When Cu1 Ga3 Nd1 [I4mm] is calculated with r2SCAN, the formation energy from the elements is -0.58 eV per atom. We ran optB88-vdW on Ge1 Mg2 O4 [Fd-3m] and found that its electron band mass is 0.30 m_0. We ran r2SCAN on As1 P1 Sn1 Zn1 [I212121] and found that its calculated E_g^dir is 0.756 eV. When In4 Ni1 [Im-3m] is calculated with HSE06, the calculated energy band gap is 0.00 eV. We ran MS-B86bl on Fe2 Mg4 Rh8 Ta1 Zr1 [I4/mmm] (remark: doubtful: the average over energy may be far from the value at the Fermi level itself, and can even change the other way) and found that its electronic density of states near the Fermi level (within about 0.4 eV) is 0.343 states/eV per atom and its spin polarization around the Fermi energy is -29.44 %. We ran WC on CuAu-I ordered InGaAs2 [P-4m2] and found that its calculated energy band gap is 0.00 eV. When Ga0.5In0.5As (alloy, F-43m) is measured, the band gap is 0.72 eV (polycrystal, 300 K, direct, n = 5e16 to 2.5e18 cm-3, photoconductivity). When Br1 Cl2 Cs1 [P63/mmc] is calculated with TASK (remark: doubtful), the harmonic mean of the directional hole effective masses is 2.858 m_0. We ran PBEsol on Au12 Cu1 Zn3 [Im-3m] (-2.4% biaxial strain in the (001) plane) and found that its volume is 16.2 Å^3/atom. We ran B3LYP on Ba1 Cd2 Rb2 Se4 [C2/m] and found that its calculated energy band gap is 2.49 eV. When C10H6As4O4 [Fmmm] is calculated with HSE06+D3(BJ), the volume is 14.5 Å^3/atom. When ZrAlNi6 [P4/mmm] is calculated with PBEsol, the bulk modulus B is 197 GPa. When C1 Ge1 Si1 [Ima2] (at 4.5 GPa) is calculated with r2SCAN, the first-shell Ge bond distance (max.) is 2.120 Å and the relative volume change is -3.924 %. We ran AM05 on CaCu5-type YCo5 and found that its magnetization M is 1.18 Bohr magnetons per atom. Measurements on it find a saturation moment per atom of 1.388 μB. We ran r2SCAN+D3(BJ) on LaInS3 [Cmc21] and found that its harmonic mean of the directional hole effective masses is 0.867 m_0 and its median energy of optical transitions is 5.869 eV. When Ti2S3Te [P3m1] is calculated with rVV10, the bulk modulus B is 39 GPa. When C50H56F4N4S2 [P-1] is calculated with PBEsol+D3(BJ) (remark: doubtful), the harmonic mean of the directional hole effective masses is 4.572 m_0. When ordered Mo0.25W0.75S1.75Te0.25 [P3m1] is calculated with HSE06+D3(BJ) (remark: doubtful: it includes the strain energy of another functional's geometry), the formation energy from the elements is -0.85 eV per atom. We ran r2SCAN+D3(BJ) on C12H12S4 [P21/c] (at 4 GPa) (remark: without LO-TO splitting) and found that its ω_max(Γ) is 3143 1/cm. We ran r2SCAN on rock salt BaS and found that its volume is 33.2 Å^3/atom. In experiments on it, the volume is 32.58 Å³/atom (diffraction). When ordered HgSe0.6Te0.4 [Imm2] (at 1 GPa) is calculated with BEEF-vdW, the calculated energy band gap is 0.00 eV. When Cr1 Ru4 [I4/m] is calculated with PBEsol, the electronic density of states near the Fermi level (within about 0.2 eV) is 1.203 states/eV per atom. We ran LDA on Ir1 O8 P1 Tl2 [Cmmm] and found that its electronic density of states near the Fermi level (within about 0.4 eV) is 0.344 states/eV per atom. We ran r2SCAN on Pb1 Sn4 [P-3m1] (remark: without LO-TO splitting) and found that its ω_max(Γ) is 90 1/cm. We ran r2SCAN+rVV10 on C2 Cd1 Ni1 O6 [R-3] and found that its magnetization M is 0.20 Bohr magnetons per atom. We ran PBEsol on Fe2Pt3Ni2 [Cm] (-3% biaxial strain in the (010) plane) and found that its calculated energy band gap is 0.00 eV. We ran HSEsol on C2H4N4 [P21/c] (at 0.5 GPa) and found that its calculated energy band gap is 6.12 eV. When TiRuPtZn [I-4m2] (on the lattice of TiCoPtZn) is calculated with HSEsol, the electronic density of states near the Fermi level (within about 0.4 eV) is 0.095 states/eV per atom. We ran r2SCAN on a sheet of NbMoS4 (+1% biaxial strain in its plane) and found that its mean distance to the closest neighbouring atom is 2.432 Å, its separation of the outermost nuclei along the surface normal is 3.085 Å, its minimum distance from S to its nearest neighbors is 2.424 Å and its first-shell S bond distance (max.) is 2.485 Å. When Pt5 Rh1 [P4/mmm] is calculated with PET-OMat-S (machine-learned potential) (remark: without LO-TO splitting), the ω_max(Γ) is 201 1/cm. We ran r2SCAN on ReO3-type WO3 (at 20 GPa) and found that its calculated E_g^dir is 2.176 eV. As measured, WO3 (P21/c) at ambient pressure has a smallest direct gap of 3.5 eV (direct optical gap, photoelectrochemical). We ran HISS on Ba1 Gd2 S3 [C2/m] and found that its largest on-site spin moment is 7.125 μB. We ran PBEsol on Ge1 Mn2 Se4 [I-42m] and found that its unit cell dimension a is 5.512 Å, its lattice constant c is 10.99 Å, its D_calc is 4.956 g/cm3 and its mean distance to the closest neighbouring atom is 2.410 Å. Measurements on Ge1 Mn2 Se4 (orthorhombic) find a density of 5.062 g/cm³ (X-ray density from lattice parameters).